First-principles data

MoY<sub>3</sub>S<sub>6</sub> (space group R-3, No. 148); PBEsol (remark: not the ground state); volume 21.3 Å³ per atom
Y2InGa2Sb5 (space group I4mm); PBEsol; volume 26.7 Å³ per atom
Ni<sub>2</sub>PtCo<sub>3</sub>FeMn (space group P2/m, No. 10), +3.6% (001) biaxial strain; PBEsol; volume 11.9 Å³ per atom
Cd<sub>2</sub>CaCs<sub>2</sub>S<sub>4</sub> (space group C2/m, No. 12); PBEsol; volume 28.0 Å³ per atom
GeF<sub>4</sub> (space group C2/c, No. 15), +2% (010) biaxial strain; rVV10; volume 14.6 Å³ per atom [measured: unstrained GeF4 (I-43m): volume = 16.50 Å³/atom (diffraction)]
SnIn<sub>7</sub>Pt<sub>4</sub>Rh<sub>2</sub> (space group Pm, No. 6), -1.6% [100] uniaxial strain; PET-MAD-S 1.6 (machine-learned potential); volume 20.8 Å³ per atom
Al<sub>3</sub>GaP<sub>2</sub>As<sub>2</sub> (space group Amm2, No. 38); PET-OMat-S (machine-learned potential); volume 22.2 Å³ per atom
InZnF<sub>6</sub> (space group R-3, No. 148), +2.4% [0001] uniaxial strain; PBEsol; volume 13.4 Å³ per atom
inverse Heusler Mn2CoGe (space group F-43m), -1.5% biaxial strain in the (001) plane; LDA; volume 10.8 Å³ per atom
WTa<sub>11</sub> (space group Cmmm, No. 65), +3% (001) biaxial strain; PBEsol; volume 17.9 Å³ per atom
LuBaP<sub>2</sub>O<sub>8</sub> (space group P-3m1, No. 164), at p = 8 GPa; HSE12s+SOC; volume 14.2 Å³ per atom
VSr<sub>2</sub>GeO<sub>6</sub> (space group Fm-3m, No. 225); r2SCAN; volume 11.3 Å³ per atom
CoFeY<sub>2</sub>Ge<sub>4</sub> (space group C2, No. 5), Amm2 ordering; r2SCAN; volume 17.7 Å³ per atom
UNaO<sub>4</sub> (space group R-3m, No. 166); r²SCAN+SOC; volume 13.2 Å³ per atom [measured: volume = 13.28 Å³/atom (diffraction)]
Pt<sub>8</sub>Ta (space group I4/mmm, No. 139); r2SCAN; volume 15.5 Å³ per atom
β-cristobalite SiO<sub>2</sub> (space group I-42d, No. 122); non-SCC DFTB (tight binding); volume 14.1 Å³ per atom [measured: SiO2 (P3221): volume = 12.58 Å³/atom (298 K, diffraction)]
SnTi<sub>4</sub>C<sub>2</sub>Se (space group P-6m2, No. 187), at p = 10 GPa; TM; volume 13.2 Å³ per atom
PtCo<sub>4</sub>Ti (space group F-43m, No. 216), -0.5% (111) biaxial strain; LDA; volume 11.4 Å³ per atom
Co<sub>2</sub>Ta (space group Fd-3m, No. 227), +0.75% (001) biaxial strain; PBEsol; volume 12.3 Å³ per atom [measured: unstrained Co2Ta (Fd-3m): volume = 12.59 Å³/atom (diffraction)]
CaLaAgSSe2 (space group Cmcm); PET-MAD-S 1.6 (machine-learned potential); volume 25.3 Å³ per atom
Sn<sub>4</sub>La<sub>3</sub>Ge<sub>2</sub> (space group C2/m, No. 12); r2SCAN; volume 28.0 Å³ per atom
Co<sub>2</sub>Ru<sub>2</sub>MoNb (space group Cm, No. 8), -0.5% (001) biaxial strain; SevenNet-l3i5 (machine-learned potential); volume 13.7 Å³ per atom
Si<sub>3</sub>GeC<sub>4</sub> (space group Cm, No. 8), Cm configuration, 33% heteroatomic pairs; PET-MAD-S 1.6 (machine-learned potential); volume 10.7 Å³ per atom
Al<sub>3</sub>Ga<sub>2</sub>Sc<sub>3</sub>As<sub>8</sub> (space group Cmm2, No. 35); r2SCAN; volume 24.9 Å³ per atom